Computed values

With PET-OMAD-S (machine-learned potential), we obtain for monoclinic Ta3Zr2Fe2 (No. 12) (-1.2% biaxial strain in the (001) plane) a volume of 16.8 Å³ per atom.

Calculations on C7H8N4S (P21) (at 2 GPa) with HSE06+D3 yield a volume of 8.8 Å³ per atom. Measurements on C7H8N4S (P21) at ambient pressure find a volume of 10.49 Å³/atom (296 K, diffraction).

Calculations on FePdPt2Ni4 (P-4m2) with DFT-r2SCAN yield a density of 12.92 g/cm³, a mean distance to the nearest neighbour of 2.578 Å, a lattice constant a of 3.686 Å, a lattice constant c of 14.89 Å and a mean distance from the Pd site to its 12 nearest neighbours of 2.647 Å.

With DFT-r2SCAN, we obtain for trigonal Ga3In4BN8 (No. 156) a hole mass (harmonic mean over directions) of 0.319 m_e.